[TM] Cr2Se2ClI (Pmm2): net spin moment = 1.0 μ_B/atom
[mBEEF] V4FeTe4 (I4/m): net spin moment = 0.2 μ_B/atom
[GGA-PBEsol] MnFeCoNi (I-4m2): net spin moment = 1.0 μ_B/atom [observed: MnFeCoNi (fcc, Fm-3m): saturation moment per atom 0.19 μB (as-cast, not at 0 K)]
[GGA-PBEsol] CrSn2 (P6222), -0.75% biaxial strain in the (0001) plane: net spin moment = 0.8 μ_B/atom
[LDA] Mn2CoGe (P4/mmm): net spin moment = 1.3 μ_B/atom [observed: Mn2CoGe (F-43m): saturation moment per atom 0.7475 μB (polycrystal, 5 K, SQUID)]
[LDA] Cu2CrGaO4 (P-3m1), parallel spin configuration: net spin moment = 0.4 μ_B/atom
[GGA-PBEsol] UB2C (R-3m): net spin moment = 0.4 μ_B/atom
[r²SCAN] Ca2CrSbO6 (C2/m), ↑↑↓: net spin moment = 0.1 μ_B/atom [observed: Ca2CrSbO6 (P21/c): saturation moment per atom 0.236 μB (powder, 5 K, magnetometry)]
[MS1] Co2NiIn3 (I4/mmm), I4/mmm configuration, 56% heteroatomic pairs: net spin moment = 0.4 μ_B/atom
[TM] V3IrGaTe8 (R3m): net spin moment = 0.1 μ_B/atom
[HSE] Mn2Fe2Pd3 (Imm2), +2.25% shear strain between [100] and [010]: net spin moment = 2.1 μ_B/atom
[r²SCAN] PdPt4Ni3 (I4/mmm) (remark: doubtful): net spin moment = 0.6 μ_B/atom
[r²SCAN] Fe6InSb (P4/mmm): net spin moment = 2.0 μ_B/atom
[MGGAC] Ca2CrO3Br (P4/nmm) (remark: not the ground state): net spin moment = 0.4 μ_B/atom
[GGA-PBEsol] IrCo4Ni2 (R3m), -2% isotropic strain within the (0001) plane: net spin moment = 1.1 μ_B/atom
[r²SCAN] LuCoGaO4 (Cm): net spin moment = 0.0 μ_B/atom
[HSE] Co5Al7 (Amm2): net spin moment = 0.6 μ_B/atom
[SCAN+rVV10] FePt6Ni (P4/mmm), +1% isotropic strain within the (001) plane: net spin moment = 0.7 μ_B/atom
[rSCAN] MnCu4Cd5 (P4/mmm): net spin moment = 0.4 μ_B/atom
[WC] CrAg3 (Pm-3m): net spin moment = 1.1 μ_B/atom
[HSE] Gd2CN2O2 (P-3m1), using the Nd2CN2O2 cell parameters: net spin moment = 2.0 μ_B/atom
[r²SCAN] ScTiCoZn (P4mm), using the ScZrCoZn cell parameters: net spin moment = 0.2 μ_B/atom
[r²SCAN] ZrTaNbMoS8 (Pmm2): net spin moment = 0.1 μ_B/atom
[r²SCAN-L] CeRu2As2 (I4/mmm): net spin moment = 0.2 μ_B/atom [observed: saturation moment per atom 0.234 μB (powder, in a saturating field, along c, 2 K, high-field magnetisation along the easy axis)]
[PBEsol+SOC] VNi (I4_1/amd): net spin moment = 0.5 μ_B/atom
[LDA] KRuO3 (P2_1/m): net spin moment = 0.0 μ_B/atom
[mBJ] MgMnMo2O8 (P2), +1% biaxial strain in the (010) plane, other dimensions held: net spin moment = 0.4 μ_B/atom
[HSE] MnTe (manganese monotelluride) (F-43m), +0.75% isotropic strain within the (111) plane: net spin moment = 2.5 μ_B/atom
[r²SCAN] TiN (titanium(III) nitride) (P-6m2): net spin moment = 0.4 μ_B/atom
[r²SCAN] PdNiF6 (R-3), up-up-down-down spin configuration: net spin moment = 0.0 μ_B/atom [observed: PdNiF6 (LiSbF6 type, R-3): saturation moment per atom 0.177 μB (4.2 K, magnetization vs 1/H)]
[r²SCAN] Lu2FeO4 (I4/mmm): net spin moment = 0.5 μ_B/atom
[r²SCAN+rVV10] CaMgCo4 (F-43m), uniaxially strained by -0.75% along [001]: net spin moment = 1.0 μ_B/atom